With DFT-PBE, we obtain for orthorhombic AuTe2I in Pmma (uniaxially strained by +1% along [001]) a theoretical bandgap energy of 0.00 eV. With DFT-PBEsol, we obtain for monoclinic Ga2Al5As7 in C2 (biaxially strained by +3% in the (100) plane) a theoretical bandgap energy of 1.00 eV. Calculations on monoclinic Si5C4Ge in Cm (uniaxially strained by +0.5% along [100]) with DFT-PBE yield a theoretical bandgap energy of 0.00 eV. With TPSS, we obtain for M'-YTaO4 a theoretical bandgap energy of 4.13 eV. When it is measured, the optical gap is 5.1 eV (at an unstated temperature, from absorption and luminescence, on a powder). Calculations on orthorhombic Sc6GaN7 in Immm (biaxially strained by -0.5% in the (001) plane) with DFT-PBEsol (remark: doubtful: the gap is so narrow that the bands may be crossed or inverted) yield a theoretical bandgap energy of 0.11 eV. With r²SCAN+rVV10, we obtain for tetragonal Mn4SeTe3 in P4mm a theoretical bandgap energy of 0.84 eV. Calculations on SrCaF4 in R-3m with DFT-PBEsol yield a theoretical bandgap energy of 6.89 eV. With HSE06@PBE, we obtain for hexagonal La2O3 in P6/mmm (initial structure: P-62m) a theoretical bandgap energy of 3.09 eV. In experiments on La2O3 (P-3m1), the band gap is 5.4 eV (single crystal, optical absorption edge).